Simulation summary

Measurements on CaCO3 (R-3c) find a volume of 12.27 Å³/atom (diffraction). We ran HSE06 on monoclinic calcium carbonate (space group C2/m, monoclinic) and found that its atomic volume is 12.0 Å³/atom.